Calculated properties

Co3FeGdC in No. 191 | PBE+U | lattice constant a: 5.075 Å | lattice constant c: 6.645 Å
BePb4SSe4 in I4mm | rev-vdW-DF2 | lattice constant a: 4.268 Å | lattice constant c: 29.40 Å | density: 7.352 g/cm³ | mean distance to the nearest neighbour: 2.633 Å
cubic CaF2, biaxially strained by +0.5% in the (111) plane | DFT (LDA) | lattice constant a: 5.335 Å | density: 3.415 g/cm³ | mean distance to the nearest neighbour: 2.300 Å | shortest distance from Ca to its first shell of neighbours: 2.300 Å | longest distance from Ca to its first shell of neighbours: 2.314 Å | strain normal to the (111) plane: -0.478 %; vs experiment: CaF2 (Fm-3m): a = 5.46 Å (host lattice for dilute Eu2+ doping); unstrained CaF2 (Fm-3m): density = 3.18 g/cm³ (natural)
InB3As4 in No. 160, 3 GPa | DFT (PBE) | lattice constant a: 3.315 Å | lattice constant c: 41.97 Å | density: 5.576 g/cm³ | mean distance to the nearest neighbour: 2.142 Å | mean distance from the As site to its first shell of neighbours: 2.050 Å
NbTa2TiC4 in No. 65, biaxially strained by -0.8% in the (001) plane | DFT (LDA) | lattice constant a: 6.158 Å | lattice constant b: 8.712 Å | lattice constant c: 3.119 Å | density: 10.93 g/cm³ | mean distance to the nearest neighbour: 2.169 Å | shortest distance from Ti to its first shell of neighbours: 2.152 Å
SnInAu2Ni in No. 156 | DFT (PBE) | lattice constant a: 4.496 Å | lattice constant c: 5.891 Å | density: 11.05 g/cm³ | mean distance to the nearest neighbour: 2.748 Å | shortest distance from Au to its first shell of neighbours: 2.738 Å | longest distance from Au to its first shell of neighbours: 3.295 Å
B2 CsBr, 2 GPa | DFT (r2SCAN) | lattice constant a: 4.185 Å | density: 4.823 g/cm³ | mean distance to the nearest neighbour: 3.624 Å | shortest distance from Cs to its first shell of neighbours: 3.624 Å | longest distance from Cs to its first shell of neighbours: 3.624 Å | change in volume: -9.451 %; vs experiment: CsBr (CsCl type, Pm-3m) at ambient pressure: a = 4.296 Å; CsBr (cubic, Pm-3m) at ambient pressure: density = 4.433 g/cm³
TiSi in No. 65 | DFT (PBEsol) | lattice constant a: 3.614 Å | lattice constant b: 4.132 Å | lattice constant c: 3.784 Å | density: 4.464 g/cm³ | mean distance to the nearest neighbour: 2.616 Å | shortest distance from Ti to its first shell of neighbours: 2.616 Å; vs experiment: TiSi (orthorhombic, Pnma): density = 4.32 g/cm³ (theoretical density)
ordered PdSe0.5Te0.5 in No. 187 | DFT (PBE) | lattice constant a: 4.061 Å | lattice constant c: 5.725 Å | density: 8.519 g/cm³ | mean distance to the nearest neighbour: 2.741 Å | shortest distance from Pd to its first shell of neighbours: 2.735 Å | longest distance from Pd to its first shell of neighbours: 2.907 Å
Cu3Co3Sb2 in No. 115 | DFT (PBEsol) | lattice constant a: 3.736 Å | lattice constant c: 7.474 Å | density: 9.728 g/cm³ | mean distance to the nearest neighbour: 2.628 Å
ordered Zr0.5Hf0.5Se2 in No. 115, 0.5 GPa | DFT (PBEsol) | lattice constant a: 4.565 Å | lattice constant c: 6.612 Å | density: 7.056 g/cm³ | mean distance to the nearest neighbour: 2.657 Å | mean distance from the Hf site to its 8 nearest neighbours: 2.824 Å
Co2KRbF6 in No. 123 | PBE+U | lattice constant a: 5.877 Å | lattice constant c: 4.134 Å
6H-CdI2 in No. 164 | PBE+D3(BJ) | lattice constant a: 4.248 Å | lattice constant c: 20.52 Å | density: 5.691 g/cm³ | mean distance to the nearest neighbour: 3.002 Å; vs experiment: a = 4.24, c = 20.52 Å (P-3m1 polytype with c = 20.52 A); CdI2 (α, hexagonal): density = 5.67 g/cm³ (303 K)
orthorhombic CaCl2 in Pnnm | DFT (PBEsol) | lattice constant a: 6.189 Å | lattice constant b: 6.414 Å | lattice constant c: 4.124 Å | density: 2.251 g/cm³ | mean distance to the nearest neighbour: 2.716 Å; vs experiment: a = 6.24, c = 4.2 Å (on the paper's own axes), density = 2.15 g/cm³ (given as specific gravity)
Cd4SSe2Te in No. 156 | DFT (PBE) | lattice constant a: 4.413 Å | lattice constant c: 14.42 Å | density: 5.240 g/cm³ | mean distance to the nearest neighbour: 2.667 Å
Mn3RuO8 in No. 6, uniaxial strain ε = -0.8% along [100] | DFT (PBE) (remark: not the ground state; doubtful) | lattice constant a: 4.697 Å | lattice constant b: 2.904 Å | lattice constant c: 9.392 Å | density: 5.105 g/cm³ | mean distance to the nearest neighbour: 1.909 Å | shortest distance from Ru to its first shell of neighbours: 1.941 Å
Ta3HfO8 in No. 148 | DFT (PBEsol) | lattice constant a: 7.275 Å | lattice constant c: 8.475 Å | density: 10.89 g/cm³ | mean distance to the nearest neighbour: 2.039 Å | shortest distance from Ta to its first shell of neighbours: 2.018 Å | longest distance from Ta to its first shell of neighbours: 2.100 Å
Sn4AsF4Cl in No. 8, biaxially strained by +2% in the (010) plane | rev-vdW-DF2 | lattice constant a: 9.717 Å | lattice constant b: 7.615 Å | lattice constant c: 5.920 Å | density: 5.029 g/cm³ | mean distance to the nearest neighbour: 2.334 Å | shortest distance from Sn to its first shell of neighbours: 2.133 Å
B2NP in No. 156, 6 GPa | PBE+D3(BJ) | lattice constant a: 2.663 Å | lattice constant c: 17.68 Å | density: 3.055 g/cm³ | mean distance to the nearest neighbour: 1.673 Å | shortest distance from B to its first shell of neighbours: 1.523 Å | longest distance from B to its first shell of neighbours: 1.887 Å
TiMo3S4Se4 in Pmm2, +3% biaxial strain in the (010) plane | r2SCAN+rVV10 | lattice constant a: 3.361 Å | lattice constant b: 12.50 Å | lattice constant c: 5.856 Å | density: 5.265 g/cm³ | mean distance to the nearest neighbour: 2.492 Å | shortest distance from Mo to its first shell of neighbours: 2.454 Å
Zr2CaBaO6 in No. 123, 2 GPa | DFT (PBE) | lattice constant a: 4.158 Å | lattice constant c: 8.312 Å | density: 5.267 g/cm³ | mean distance to the nearest neighbour: 2.235 Å | shortest distance from O to its first shell of neighbours: 2.030 Å | longest distance from O to its first shell of neighbours: 2.125 Å
VN in No. 194, biaxially strained by +1% in the (0001) plane | DFT (PBEsol) | lattice constant a: 2.770 Å | lattice constant c: 5.080 Å | density: 6.388 g/cm³ | mean distance to the nearest neighbour: 2.042 Å | shortest distance from V to its first shell of neighbours: 2.042 Å | longest distance from V to its first shell of neighbours: 2.042 Å; vs experiment: unstrained VN (cubic, Fm-3m): density = 6.11 g/cm³
CrCdAgF6 in No. 163 | PBE+U | lattice constant a: 5.705 Å | lattice constant c: 9.278 Å
TiO2(B) in No. 12, uniaxial strain ε = +2% along [010] | DFT (PBE) | lattice constant a: 12.19 Å | lattice constant b: 3.835 Å | lattice constant c: 6.592 Å | density: 3.596 g/cm³ | mean distance to the nearest neighbour: 1.874 Å | shortest distance from Ti to its first shell of neighbours: 1.778 Å; vs experiment: TiO2 (C2/m): a = 12.179, b = 3.741, c = 6.525 Å (powder, diffraction, on the paper's own axes); unstrained TiO2 (TiO2(B), monoclinic, C2/m): density = 3.73 g/cm³